| crystal | symmetry | case | theory | remark | result | experiment |
|---|---|---|---|---|---|---|
| monoclinic ZrO2 | P21/c | N on O's site next to a vacancy of O, charge +1, on the O site with 3 Zr at 2.05 to 2.16 Å and the O site with 4 Zr at 2.15 to 2.27 Å, atom: Zr with 5 O at 2.06 to 2.27 Å and 1 N at 2.08 Å, 2.1 Å from the defect | HSE06 ΔSCF on r2SCAN geometries | such values missed their lab check, which had only other elements | E<sub>B</sub>(Zr 3d) − E<sub>B</sub>(Zr 3d, perfect crystal) -0.31 eV | - |
| Cl substituting for N in an isolated β-ZrNCl monolayer | - | - | HSE06 | depends on the cell's size; the same atoms are lower as another defect; not checked against measurements | formation energy when neutral (from Cl2 gas and N2 gas) 3.78 eV | - |
| Mo | Im-3m | random distribution of P on the Mo sublattice, concentration of 6.0 per 100 host sites | PBEsol | - | crystallographic density D<sub>x</sub> 10.2 g/cm³; ΔV/V<sub>0</sub> vs. the defect-free crystal with equal site count (uncertainty ≥ 0.5 percentage points) -1.6 % | - |
| amorphous Si3N4 with 4.3 NH2 and 4.3 NH per nm² | - | reaction N-H* + Hf(NMe2)4 → N-Hf(NMe2)3* + HNMe2 (Hf(NMe2)4 = tetrakis(dimethylamido)hafnium) at a full inhibitor layer of methanesulfonic acid (bound by MeSO3H + NH2* → CH3SO3* + NH3; 3.4 per nm²), 1.16 nm² cell, gas at 10 Pa | transition-state theory on HSE06-D3(BJ)//r2SCAN+rVV10 | not checked against measurements; its edge-sharing tetrahedra may be unusually reactive; one patch of a glass that a learned potential made; the slab has a lower form; with estimated vibrations | E<sub>a</sub>(from adsorbed state, 250 °C) in the Arrhenius rate law 2.27 eV; log10[k(250 °C)/s⁻¹] for the adsorbed precursor state reacting -8.8; log10 of the fraction of impinging molecules that react at 250 °C -25.7 | - |
| Al vacancy on the Al-terminated (0001) surface of P6/mmm Zr<sub>4</sub>Al<sub>3</sub> | - | bulk-truncated surface, most stable termination | PBEsol | the same calculation in r2SCAN missed its lab check on pure metals' adatoms | E<sub>m</sub> 1.07 eV; ΔE<sub>f</sub> + ΔE<sub>m</sub> for diffusive transport, stoichiometric crystal at 300 °C 2.30 eV | - |
| amorphous-phase SiO<sub>2</sub> | - | reaction Si-O + HCl → Si-Cl + H-O of one molecule with one Si-O bond, one scissile bond of 1.62 Å selected for a low-lying transition state, with 4 O around the target Si and 2 Si around the leaving O, whose other bond is at 128° to it | r2SCAN+rVV10 | this method missed its lab check on reaction energies; a learned potential made the glass | Gibbs energy of reaction Δ<sub>r</sub>G (25 °C, all partial pressures 1 bar) 1.15 eV; Gibbs energy of reaction Δ<sub>r</sub>G (400 °C, all partial pressures 1 bar) 1.72 eV; Gibbs energy of reaction Δ<sub>r</sub>G (900 °C, all partial pressures 1 bar) 2.46 eV | - |
| gas-phase silylation reaction RhH(CO)<sub>4</sub> + Si<sub>2</sub>H<sub>6</sub> → Rh(SiH<sub>3</sub>)(CO)<sub>4</sub> + SiH<sub>4</sub> | - | - | ωB97X-D3(BJ) | - | Rh-Si distance (new bond, first product) 2.40 Å; MBO of the newly formed Rh–Si bond in product 1 0.79; q_Rh (Hirshfeld, product 1) 0.15 e; Si-H distance (new bond, second product) 1.48 Å; Mayer bond order between the newly bonded Si and H atoms in the second product 0.96; Hirshfeld charge on Si in the second product 0.29 e | - |
| intermetallic Li<sub>2</sub>PdAl | F-43m | J ⟂ [10-1] within the (111) surface plane, single crystal, Fuchs-Sondheimer-type diffuse surfaces with p = 0 | r2SCAN + a Boltzmann size-effect model | not checked against measurements; its bulk resistivity comes from a calculation that missed its lab check | film resistivity ρ at t = 5 nm, T = 295 K 15.3 uOhm cm; film resistivity ρ at t = 10 nm, T = 295 K 11.4 uOhm cm; film resistivity ρ at t = 20 nm, T = 295 K 9.34 uOhm cm | - |
| amorphous In-Ga oxide (In:Ga = 3:1) | - | In atom (neighbours O at 2.07, 2.14, 2.20, 2.21 and 2.27 Å; H at 1.83 Å; nearest metal In at 3.04 Å; 1.83 Å from the defect) at an O vacancy holding two H (charge 0; as two H on metals; the missing O was bonded to 3 In; nearest metals In at 1.9 Å, In at 2.1 Å, In at 2.1 Å, In at 3.7 Å and In at 3.7 Å) | r2SCAN | not checked against measurements; a learned potential made the glass; with the core hole its sign may differ | initial-state ΔBE(In 1s) vs. the In mean in the defect-free film -0.24 eV; initial-state In 1s core-level shift (CLS) from the same atom's binding energy in the pristine structure -0.28 eV | - |
| Nb2SnC MAX phase | P63/mmc | - | r2SCAN | - | a 3.265 Å; c-axis length 13.7842 Å | a = 3.241, c = 13.802 Å |
| InGaZnO4 | P2/m | N on O's site next to Zn on Ga's site, Ga and Zn ordered in rows, charge +3, C1 symmetry, atom: the defect's N, with 2 O and 1 In as neighbours | r2SCAN | - | Einstein frequency along the stiffest axis (all other atoms fixed) 902 cm^-1; Einstein-oscillator wavenumber ν̃_E for one atom vibrating along its second-stiffest axis in an otherwise rigid lattice 727 cm^-1; lowest vibrational wavenumber from the single-atom partial Hessian (all other atoms frozen) 341 cm^-1 | - |
| interstitial O in amorphous In-Ga oxide (In:Ga = 1:1) | - | at a site where it rests at charge 0 as a peroxide ion, with O bonded to Ga at 1.95 Å, and O bonded to Ga at 1.92 Å, Ga at 1.96 Å | HSE06 | a learned potential made the glass; not checked against measurements, and a related check on crystals missed; the RPA puts such levels lower in energy; one site in one model | charge-state transition level (0/-2) under the CBM 0.96 eV | - |
| m-HfO<sub>2</sub> | - | Mn at an interstitial site, optimal growth conditions for doping, Mn at 0 eV on a chemical-potential scale where the pure element is 0 | r2SCAN with HSE06 band edges | a lower state may be missing; not checked against measurements | formation energy (charge +2, Fermi level at VBM) -4.44 eV; formation energy (charge +1, Fermi level at VBM) -0.51 eV; formation energy (charge 0, Fermi level at VBM) 4.16 eV; formation energy (charge -1, Fermi level at VBM) 8.86 eV; formation energy (charge -2, Fermi level at VBM) 14.20 eV; formation energy (charge -3, Fermi level at VBM) 19.95 eV | - |
| HfCp2Me2 adsorbed on Si0.5Ge0.5(100)-(2×1), with one H on each dimer atom | - | adsorbed without dissociation, 0.82/nm² | ωB97M-V//r2SCAN+rVV10 | not checked against measurements; one random arrangement of the alloy | adsorbate binding energy E<sub>b</sub> (more negative = stronger binding) -0.71 eV | - |
| AlN(0001) surface with 75% of the surface Al sites terminated by OH and 25% by H<sub>2</sub>O | - | band of the scissor of OH2 bonded to Al (the lower in wavenumber of 2 such; 2 modes per cell), in-plane cell area of 1.0 nm² | PBEsol | not checked against measurements; the slab has an unscreened polarization field | surface-normal component of the infrared intensity per cell 21 km/mol | - |
| dissociation of adsorbed CH<sub>3</sub> into adsorbed CH<sub>2</sub> and H on Ru(10-15) | - | - | r2SCAN+rVV10//rev-vdW-DF2 | not checked against measurements | reaction energy with each species adsorbed separately -0.19 eV | - |